Computed values

Task: estimate the GGA-PBEsol result for B2 ScRu (remark: without LO-TO splitting).
Answer: highest optical phonon frequency at Γ 220 cm⁻¹

Task: estimate the GGA-PBE result for RhCoPt2 in C2/m (+1% uniaxial strain along [001]).
Answer: density of states N(E) averaged over approximately E_F ± 0.2 eV 1.358 states/eV per atom, average Fermi velocity 3.033 10⁵ m/s, spin polarization near the Fermi level -20.08 % and maximum spin magnetic moment on a single atom 1.999 μ_B

Task: estimate the PET-OMat-S (machine-learned potential) result for orthorhombic V2SiGe in Pmmm, No. 47.
Answer: E_f -0.18 eV per atom

Q: What does revPBE+D3 give for orthorhombic Mg6CdZnO8 in Cmmm, No. 65 (remark: doubtful)?
A: The hole effective mass m_h* harmonically averaged over directions is 0.740 m_0.

Q: What does PET-OMat-S (machine-learned potential) give for cubic Cs2PbGeI6 in Fm-3m, No. 225 (+2% isotropic strain within the (001) plane)?
A: The energy relative to the unstrained structure is 4.586 meV per atom and the average in-plane stress (tensile positive) is 0.729 GPa.

Q: What does GGA-PBEsol give for hexagonal Pt2Si in P63/mmc, No. 194 (external pressure of 6 GPa)?
A: The volume is 14.2 Å³ per atom.
In the lab, Pt2Si (I4/mmm) at ambient pressure shows a volume of 15.49 Å³/atom (diffraction).

Task: estimate the SCAN result for an atomically thin sheet of WTe2 (+1.5% uniaxial strain along the shortest lattice vector).
Answer: VBM depth below vacuum 4.85 eV

Q: What does PET-OMat-S (machine-learned potential) give for Ru2NiCu in R3m?
A: The elastic tensor component C44 is 85.57 GPa, the ν (Hill average) is 0.296, the speed of sound (longitudinal, polycrystalline) is 5.724 km/s, the S-wave velocity of the polycrystalline material is 3.081 km/s and the θ_D from elastic constants is 437.7 K.

Task: estimate the PBE+U result for monoclinic K2Co2O3F2 in Cm, No. 8.
Answer: E_f -1.94 eV per atom

Task: estimate the LDA result for trigonal ScGe2SbTe5 in P3m1, No. 156 (+0.5% isotropic strain within the (0001) plane).
Answer: theoretical minimum direct band gap 0.419 eV

Task: estimate the GGA-PBEsol result for La5Si5I3 in C2/m (-1% biaxial strain in the (001) plane).
Answer: theoretical bandgap energy 0.00 eV

Task: estimate the PET-OMat-S (machine-learned potential) result for orthorhombic CuInSTe in I212121, No. 24 ([100], [010] shear strain component = +3.6%).
Answer: energy relative to the unstrained structure 3.427 meV per atom and stress in shear 1.184 GPa

Q: What does GFN1-xTB (tight binding) give for Ga2Al2SbAs3 in Amm2?
A: The volume is 23.9 Å³ per atom.

Q: What does GGA-PBE give for CoNiGeSi in P21/m (+2.25% uniaxial strain along [001])?
A: The maximum first-shell Si–neighbour separation r_max is 2.403 angstrom.

Q: What does HSE06@PBE give for orthorhombic Sn2CO6 in C222, No. 21 (external pressure of 6 GPa)?
A: The theoretical minimum direct band gap is 3.393 eV.

Task: estimate the GGA-PBE result for tetragonal Ga2PSb in P-4m2, No. 115 (using the In2PSb cell parameters).
Answer: K_0 16 GPa

Q: What does r²SCANh give for orthorhombic Sr3CaSe4 in Cmmm, No. 65 (-0.8% isotropic strain within the (001) plane)?
A: The theoretical bandgap energy is 3.16 eV.

Task: estimate the GGA-PBE result for Hf3ZrC2N2 in C2/m (-1.2% biaxial strain in the (001) plane).
Answer: a-axis lattice constant 10.68 angstrom, lattice parameter b 3.222 angstrom, c lattice constant 5.679 angstrom, volumetric mass density 11.71 g cm⁻³, mean distance to the closest neighbouring atom 2.263 angstrom and minimum first-shell coordination distance d_min of Zr 2.307 angstrom

Task: estimate the PBE+D3(BJ) result for trigonal Ti2Pt3S2Se8 in P-3m1, No. 164.
Answer: density of states N(E) averaged over approximately E_F ± 0.4 eV 0.335 states/eV per atom

Task: estimate the SevenNet-0 (machine-learned potential) result for Cs2CuAsCl6 in Fm-3m.
Answer: E_f -1.24 eV per atom

Task: estimate the rev-vdW-DF2 result for trigonal W2Mo2Se3Te5 in P3m1, No. 156.
Answer: E_f -0.30 eV per atom

Q: What does GGA-PBEsol give for orthorhombic CdMnO2 in Pmmm, No. 47?
A: The net magnetization is 0.00 μB/atom.

Q: What does GGA-PBE give for rhombohedral In2CN in R-3m, No. 166?
A: The elastic tensor component C13 is 81.43 GPa, the elastic tensor component C33 is 248.1 GPa, the elastic tensor component C44 is 67.72 GPa, the ν (Hill average) is 0.278, the speed of sound (longitudinal, polycrystalline) is 5.460 km/s and the S-wave velocity of the polycrystalline material is 3.027 km/s.

Q: What does r²SCAN give for K2NiF4-type Sr2SnO4 in I4/mmm, No. 139 (+1% isotropic strain within the (001) plane)?
A: The volume is 15.1 Å³ per atom.

Q: What does EAM (force field) give for trigonal Co5Ag6Au in P3m1, No. 156?
A: The lowest optical-branch frequency at the BZ center (negative for an imaginary mode) is 22.85 cm⁻¹.

Q: What does GGA-PBEsol give for cubic GeOSe in P213, No. 198 (using the ZrOSe cell parameters) (remark: without LO-TO splitting)?
A: The highest optical phonon frequency at Γ is 342 cm⁻¹.

Task: estimate the PET-OMAD-S (machine-learned potential) result for A15 V3Sb in Pm-3n.
Answer: volume 14.4 Å³ per atom
When V3Sb (Pm-3n) is measured, the volume is 15.07 Å³/atom (diffraction).

Q: What does r²SCAN give for D022 NbNi3?
A: The volume is 12.1 Å³ per atom.
In experiments on it, the volume is 12.14 Å³/atom (diffraction).

Q: What does GGA-PBE give for Ti2WC2Si in P63mc?
A: The E_f is -0.64 eV per atom.

Q: What does LDA give for RuCoIr2Si8 in P2/m?
A: The volume is 14.2 Å³ per atom.

Q: What does HSE give for La4N2O3 in Pnnm?
A: The theoretical minimum direct band gap is 3.303 eV.

Task: estimate the HSE result for trigonal Sc2YN3 in P-3m1, No. 164 (remark: doubtful: the step to a band edge, which was taken from another method's bands, may not hold here).
Answer: theoretical bandgap energy 0.91 eV